- La2MnPd3P4 in No. 115: r²SCAN (remark: not the ground state) isotropic aggregate VS 2.589 km/s, Debye temperature from elastic constants 328.1 K
- Fe3Ni5 in P4/mmm, at 6 GPa: r²SCAN total magnetic moment per atom 1.46 μ_B/atom
- Pt2PN3 in No. 4: r²SCAN electron effective mass m* 0.22 m₀
- Hf2Pt3Ni3 in Pmmm: MS0 (remark: doubtful: it includes the strain energy of another functional's geometry) formation energy from the elements -0.87 eV/atom
- Nb3Ru6Ti2Al in No. 71: GGA-PBEsol atomic volume 14.7 Å³/atom
- TiAg2Al in No. 123, lattice fixed to that of TiCu2Al: HISS (remark: without LO-TO splitting) maximum zone-center phonon frequency (no LO-TO splitting) 351 1/cm
- CrCo in No. 123: HSE03 DOS near EF (about ±0.2 eV) 0.447 states/eV per atom, average electron speed at the Fermi level 6.844 10⁵ m/s
- C4H6I2N2Zn in No. 63, 2 GPa: r²SCAN+D3(BJ) atomic volume 14.6 Å³/atom; vs measured: C4H6I2N2Zn (Cmcm) at ambient pressure: volume = 17.37 Å³/atom (220 K, diffraction)
- SnNb2O6 in C2/c: r²SCAN atomic volume 13.0 Å³/atom; vs measured: volume = 12.87 Å³/atom (diffraction)
- Be4Zn2Se5Te in No. 156, +1% (0001) biaxial strain, out-of-plane dimension fixed: r²SCAN E_strain 1.974 meV per atom, average in-plane normal stress (+ tensile, − compressive) 1.641 GPa
- 3R-Lu2CCl2, uniaxially strained by +2% along [1-100]: r²SCAN orientationally averaged effective hole mass (harmonic average) 1.003 m₀
- Cd2Sn2SeS3 in No. 139: PET-MAD-S 1.6 (machine-learned potential) second-order elastic constant C44 21.15 GPa, Poisson's ratio (Voigt–Reuss–Hill average) 0.300, polycrystalline longitudinal elastic wave velocity vl 4.100 km/s, isotropic aggregate VS 2.190 km/s, Debye temperature from elastic constants 255.9 K